compound  symmetry  system  method  remark  computed minimum direct band gap [eV]  lab value
Zn3S2Te  #119  -  WC  -  1.189  -
Al3AsSb2  Imm2  -  HSE06@PBE  -  1.693  -
Al4P3As  Pm  +1.5% biaxial strain in the (100) plane, other dimensions held  LDA  -  1.355  -
alpha-SnO  -  (001) biaxial strain, ε = +1%  PBE+D3(BJ)  -  1.873  unstrained SnO (P4/nmm): smallest direct gap 2.5 eV
SrTiO3  R3m  -  HSE06  -  3.768  SrTiO3 (cubic perovskite): smallest direct gap 3.75 eV (298 K, Gamma-Gamma)
Si3GeSn2  #44  under uniaxial strain of -1% in the [010] direction  PBEsol  -  0.187  -
monoclinic AlNbO4  C2/m  -4.5% biaxial strain in the (001) plane  r2SCAN+rVV10  -  4.318  -
Ge2BiSb3Te8  -  two-dimensional structure, under an in-plane biaxial strain of +2.25%  PBE0@PBE  -  1.313  -
Ca4CTeI2  #12  -  revPBE  -  1.046  -
GaAlSb2  #156  -  PBE0@PBE  -  1.405  -
15R-ZnS  -  under uniaxial strain of -0.5% in the [1-100] direction  PBE  -  2.029  unstrained ZnS (cubic, F-43m): band gap 3.8 eV (single crystal)
Ca2ZnN2  #139  -  HSE06@PBE  -  1.953  smallest direct gap 1.9 eV (crystalline Ca2ZnN2, powder)
Janus SnSSe  #156  -  GW (G0W0@PBE)  -  1.846  -
BiInSe2Te  -  sheet, +1% biaxial strain in its plane  PBE0@PBE  -  2.380  -
GeSe  -  two-dimensional structure, uniaxial Δa/a_0 = +2.4%, with a the shortest lattice vector  HSEsol  doubtful: the k-points may have missed a band edge, or a crossing of bands  1.318  -
YTaO4  #115  -  PBEsol  -  2.806  YTaO4 (C2/c): band gap 5.0 eV (transmittance)